Computed values

Formula & Space group & Method & Result & measured \\
\hline
MgCuAs & Pnma, No. 62 & r²SCAN & volume 16 Å³/atom & volume = 16.40 Å³/atom (diffraction) \\
In5Sn2Bi5(31-3) surface & C2/m, No. 12 & r²SCAN+rVV10 & surface energy 0.4 J/m2 & - \\
Co9Ge4B2 & I-42m, No. 121 & r²SCAN & volume 11 Å³/atom & - \\
BaCo2(AsO4)2 & R-3, No. 148 & r²SCAN+U & volume 13 Å³/atom & volume = 13.08 Å³/atom (293 K, diffraction) \\
alpha-BeSO4 & - & DD-r²SCANH & calculated band gap 12.1 eV & - \\
Sr2N & R-3m, No. 166 & r²SCAN+rVV10 & volume 29 Å³/atom & - \\
ThAu2Al2 & P4/nmm & r²SCAN & calculated band gap 0.0 eV & - \\
Ba2SiTe4(10-1) surface & P21/m, No. 11 & HSE06, as a correction to r²SCAN+rVV10 & ionisation energy by HSE06 4.36 eV; electron affinity by HSE06 at the most stable face 2.59 eV & - \\